Computed values

compound; symmetry; case; method; remark; result; experimental value
ZrCoGe; P4/nmm; -; AM05; -; DOS within ~0.4 eV of E_F 0.770 states/eV per atom; -
ZrNi5Zn7; C2; neutral zinc vacancy (next to 5 Ni, 8 Zn and 1 Zr), 26-atom cell; HSE06 hybrid DFT; -; DOS within ~0.4 eV of E_F 0.404 states/eV per atom; -
Ti6Rh7Al16; Fm-3m; substitutional niobium impurity at the titanium site, 1 in 6; r2SCAN meta-GGA; -; DOS within ~0.4 eV of E_F 0.429 states/eV per atom; -
MgHf3Pd4; P4/mmm; neutral hafnium antisite on the palladium site, 32-atom cell; BEEF-vdW; -; DOS within ~0.4 eV of E_F 0.859 states/eV per atom; -
Au4Cu3Ga; Fmmm; -; WC; -; DOS within ~0.4 eV of E_F 0.297 states/eV per atom; -
Ca6Mg2N; Fm-3m; -; HSEsol; -; DOS within ~0.4 eV of E_F 0.639 states/eV per atom; -
NiCu3Al2; P3m1; substitutional silicon impurity at the aluminum site (site 3 of 4), 25% Si; PBEsol+SOC; doubtful: the cells may be in different spin or electronic states, so their differences needn't come from the stated change; "DOS within ~0.4 eV of E_F 0.529 states/eV per atom; M_tot per cell 0.305 μ_B"; -
lanthanum monosilicide; Cmcm; -; r2SCAN meta-GGA; -; "DOS within ~0.4 eV of E_F 0.647 states/eV per atom; Voigt–Reuss–Hill shear modulus 45.98 GPa; E_VRH 112.4 GPa; Poisson's ratio (Hill) 0.222; aggregate compressional wave velocity V_P 4.893 km s⁻¹; polycrystalline transverse sound velocity 2.924 km s⁻¹"; -
Ba2As; I4/mmm; P substituting for As, 1 in 10; OFR2; -; DOS within ~0.4 eV of E_F 0.572 states/eV per atom; -
SrCaNi4Sn2; P-6m2; substitutional zinc impurity at the tin site, 25% Zn; DFT (PBEsol); -; DOS within ~0.4 eV of E_F 0.643 states/eV per atom; -
VCr2AlB4; Pmmm; substitutional iron impurity at the chromium site, 1 in 8; MS-B86bl; -; DOS within ~0.4 eV of E_F 0.370 states/eV per atom; -
LiBa3Nb2O9; P-3m1; neutral barium vacancy (site 1 of 2), 45-atom cell; DFT (PBEsol); -; DOS within ~0.4 eV of E_F 0.745 states/eV per atom; -
ScZrPSe; R3m; -; HSE06 hybrid DFT; -; DOS within ~0.4 eV of E_F 0.249 states/eV per atom; -
NiGeP3; Cc; -; HSE06 hybrid DFT; -; DOS within ~0.4 eV of E_F 0.255 states/eV per atom; -
MnCo2Ge; Fm-3m; -; LDA+SOC; -; "DOS within ~0.4 eV of E_F 0.544 states/eV per atom; highest spin magnetic moment among all atomic sites 2.940 μ_B; largest absolute orbital contribution to an atom's magnetic moment 0.031 μ_B"; ordered moment 3.25 μB (for Mn, XMCD)
MgCd3PdPtCu6; R3m; -; BEEF-vdW; -; DOS within ~0.4 eV of E_F 0.299 states/eV per atom; -
YGaAl2; P4/mmm; -; AM05; -; DOS within ~0.4 eV of E_F 0.351 states/eV per atom; -
CaRhO3; Cmcm; -; r2SCAN meta-GGA; -; "DOS within ~0.4 eV of E_F 0.294 states/eV per atom; electron spin polarization in an energy window around E_F -71.00 %; highest spin magnetic moment among all atomic sites 0.583 μ_B"; -
C15 TiCo2; Fd-3m; -; r2SCAN-L; -; DOS within ~0.4 eV of E_F 1.383 states/eV per atom; -
Hf6PtBi; Pm-3; neutral bismuth antisite on the hafnium site, 32-atom cell; HSE06 hybrid DFT; -; DOS within ~0.4 eV of E_F 0.604 states/eV per atom; -
Yb3Cu4Si4; C2/m; substitutional aluminum impurity at the silicon site (6-fold site), 1 in 12; DFT (PBEsol); doubtful: two programs disagree under PBEsol; DOS within ~0.4 eV of E_F 3.352 states/eV per atom; -
Yb2Pd2In; P4/mbm; substitutional magnesium impurity at the indium site, 1 in 6; DFT-LDA; doubtful: the average over energy may be far from the value at the Fermi level itself, and can even change the other way; DOS within ~0.4 eV of E_F 4.849 states/eV per atom; -
SrCuGe; P-6m2; -; N12; doubtful; DOS within ~0.4 eV of E_F 0.603 states/eV per atom; -
TaSiC2; R3m; neutral tantalum vacancy, 28-atom cell; rev-vdW-DF2; doubtful: the average over energy may be far from the value at the Fermi level itself, and can even change the other way; DOS within ~0.4 eV of E_F 0.253 states/eV per atom; -